Calculated properties

crystal & space group & system & method & atomic volume [A^3/atom] & experiment \\
\hline
Mn6O & P-31m, trigonal & - & MACE-MPA-0 (machine-learned potential) & 17.3 & - \\
TaNbZn4Tl2 & P4/mmm, tetragonal & (1,1) superlattice & vdW-DF-cx & 16.7 & - \\
ordered Fe3Al0.5Ga0.5 & P4/mmm, tetragonal & (1,1) superlattice & PBEsol & 11.4 & - \\
rock-salt ZrC & - & - & r²SCAN & 13.1 & volume 12.98 Å³/atom (298 K, diffraction) \\
InAl2NAs2 & P3m1, trigonal & - & revTPSS & 20.3 & - \\
CaFeRuNi3 & P6/mmm & 1 + 1 superlattice & PBEsol & 14.0 & - \\
ordered KBr0.5Cl0.5 & P4/nmm, tetragonal & (2,2) superlattice & PBEsol & 32.9 & - \\
V2Fe & I4/mmm, tetragonal & - & LDA & 11.5 & - \\
Sn4S4Se3Te & P3m1 & - & rev-vdW-DF2 & 25.3 & - \\
TiGe & Pnma, orthorhombic & - & r²SCAN & 16.0 & - \\
Sr6SnSiO2 & P4/mmm & 2 + 2 superlattice & N12 & 25.4 & - \\
Gd2SbO2 & I4/mmm, tetragonal & - & PBEsol & 19.6 & - \\
Rb2K2AgAuP2 & Pm, monoclinic & (2,2) superlattice & HSE06 & 30.3 & - \\
Pd2AgAl & P4/mmm, tetragonal & - & r²SCAN & 15.1 & - \\
NbW3 & Immm, orthorhombic & - & PBEsol & 16.1 & - \\
Fe2Pt2NiAuCu2 & P-4m2, tetragonal & (1,1) superlattice & MS1 & 13.1 & - \\